Calculated properties

At the r2SCAN+rVV10 level, monoclinic Ca2Pd2Al intermetallic (#15) shows a bulk modulus of 69 GPa.
According to r2SCAN meta-GGA, orthorhombic scandium zirconium silicide Sc3ZrSi8 (#25) has a bulk modulus of 101 GPa.
According to r2SCAN meta-GGA, a (11-20) slab of rhombohedral Ca2Fe2Ni15 intermetallic (#166) has a surface energy of 1.97 J/m2.
According to r2SCAN meta-GGA, a (221) slab of cubic ScNi3 intermetallic (#221) has a surface energy of 2.12 J/m2.
According to r2SCAN meta-GGA, Tb4HgS2 (Cmcm) (remark: 4f moments left out) has a magnetic moment of 0.00 μB/atom.
According to r2SCAN meta-GGA, Sc2VAl3 (R-3m) has a shear modulus of 72 GPa and a Young's modulus of 173 GPa.
According to r2SCAN meta-GGA, triclinic Fe7Al12 intermetallic (#2) has a spin polarisation of the current, negative for the minority spin of 0.00 %, a lowest plasma frequency of any direction of 1.16 eV, a highest plasma frequency of any direction of 2.00 eV, a resistivity times mean free path of 39.0 10⁻¹⁶ Ω m², a resistivity times mean free path, along the best axis of 27.3 10⁻¹⁶ Ω m² and a resistivity times mean free path, along the worst axis of 63.9 10⁻¹⁶ Ω m².
At the r2SCAN meta-GGA level, monoclinic calcium vanadium fluoride CaVF5 (#15) shows a magnetic moment of 0.00 μB/atom.
According to r2SCAN+rVV10, tetragonal yttrium tin telluride Y2SnTe (#141) has a bulk modulus of 60 GPa.
At the HSE06 with spin-orbit coupling where it matters, over all directions level, rhombohedral LuGaB2O6 (#148) shows an electron effective mass of 0.60 m_e.
According to r2SCAN+rVV10, monoclinic NiPSe3 (#12) has a volume of 21.5 Å³/atom.
According to r2SCAN meta-GGA, HgBeS2 (I-42d) has a density of 5.92 g/cm³, an energy above competing phases of 45 meV/atom and a cohesive energy of 3.23 eV/atom.
At the r2SCAN, against HSE06's band edges level, Co on Si's site in Ag2CdSiTeS3 (Cm) shows a defect's donor level, below the conduction-band bottom of 1.44 eV, a defect's acceptor level, above the valence-band top of 0.40 eV, a defect's deepest level, from the nearer band edge of 0.40 eV, a peak of the defect's emission of 0.97 eV and a defect's classical barrier to capture of 1.83 eV.
At the RPBE level, a (100) slab of monoclinic PdGeSb (#14) shows a surface energy of 0.52 J/m2.
When ReSi (P213) is measured, the volume is 13.61 Å³/atom (diffraction). At the r2SCAN meta-GGA level, tetragonal rhenium silicide ReSi (#129) shows a volume of 13.4 Å³/atom.
Experiment gives Ga3Pu (P63/mmc) a density of 9.48 g/cm³ (Ni3Sn type, X-ray). According to r2SCAN meta-GGA, hexagonal Ga3Pu has a density of 9.65 g/cm³, an energy above competing phases of -10 meV/atom, a cohesive energy of 3.41 eV/atom and a states at Fermi level of 0.67 per eV per atom.